{"formula": "ilmenite-type manganese(II) titanate", "xc": "BLYP", "remark": "in its own antiferromagnetic order", "magnetic moment [μB/atom]": 0.0}
{"formula": "orthorhombic GdPd", "sg": "Cmcm", "xc": "vdW-DF2", "remark": "in its own antiferromagnetic order", "magnetic moment [μB/atom]": 0.0}
{"formula": "orthorhombic Ba2YGaTe5", "sg": "Cmc2_1", "xc": "HSEsol", "formation energy [eV/atom]": -1.5}
{"formula": "monoclinic Tl2CeP2S7", "sg": "P2_1/c", "xc": "revPBE", "remark": "it relaxed far from the starting structure", "magnetic moment [μB/atom]": 0.1}
{"formula": "zinc-blende boron nitride", "xc": "revPBE", "isotropic shear modulus [GPa]": 373, "isotropic Young's modulus [GPa]": 833, "isotropic Poisson's ratio": 0.116, "elastic constant C11 [GPa]": 763, "elastic constant C12 [GPa]": 161, "elastic constant C13 [GPa]": 161, "experimental value": "shear modulus 405 GPa (cubic (c-BN)), Young's modulus 850 GPa (cubic, polycrystal, bulk, 100 nm indent depth, nanoindentation), Poisson's ratio 0.15 (cubic), C11 820 GPa (cubic, 298 K), C12 190 GPa (cubic (c-BN))"}
{"formula": "CaB6", "sg": "Pm-3m", "xc": "DFT-HSE06", "isotropic shear modulus [GPa]": 91.7, "isotropic Young's modulus [GPa]": 230, "isotropic Poisson's ratio": 0.254, "elastic constant C11 [GPa]": 458, "elastic constant C12 [GPa]": 4.9, "elastic constant C13 [GPa]": 4.9, "experimental value": "Young's modulus 451 GPa (298 K)"}
{"formula": "Nb3Ir", "sg": "Pm-3n", "xc": "revPBE", "formation energy [eV/atom]": -0.4}
{"formula": "Hg7InS6Cl5", "sg": "P-1", "xc": "r2SCAN0", "formation energy [eV/atom]": -0.7}
{"formula": "B32 lithium aluminide", "xc": "r2SCAN0", "volume [Å³/atom]": 16}
{"formula": "orthorhombic cesium tetrachloromercurate (Cs2HgCl4)", "sg": "Pnma", "xc": "DFT (LDA)", "isotropic shear modulus [GPa]": 3.97, "isotropic Young's modulus [GPa]": 10.9, "isotropic Poisson's ratio": 0.374, "elastic constant C11 [GPa]": 43.0, "elastic constant C12 [GPa]": 11.7, "elastic constant C13 [GPa]": 9.3}
{"formula": "sulvanite copper niobium sulfide", "xc": "rVV10", "formation energy [eV/atom]": -0.6}
{"formula": "Yb-211 (BaYb2CuO5)", "xc": "PBE0", "volume [Å³/atom]": 13, "experimental value": "volume 13.28 Å³/atom (diffraction)"}
{"formula": "cubic MnGa4", "sg": "Im-3m", "xc": "vdW-DF2", "volume [Å³/atom]": 20}
{"formula": "α-tin monoselenide", "case": "geometry: r2SCAN-rVV10", "xc": "evGW0", "calculated band gap [eV]": 1.3, "experimental value": "band gap 0.9 eV (Pnma, indirect)"}
{"formula": "3C-SiC", "sg": "F-43m", "xc": "HSEsol", "elastic constant C33 [GPa]": 421, "elastic constant C44 [GPa]": 263, "elastic constant C66 [GPa]": 263, "experimental value": "C44 256 GPa (zinc blende (3C, beta), quoted earlier experiment)"}
{"formula": "cubic Ce3Pd3Bi4", "sg": "I-43d", "xc": "SCAN", "magnetic moment [μB/atom]": 0.0}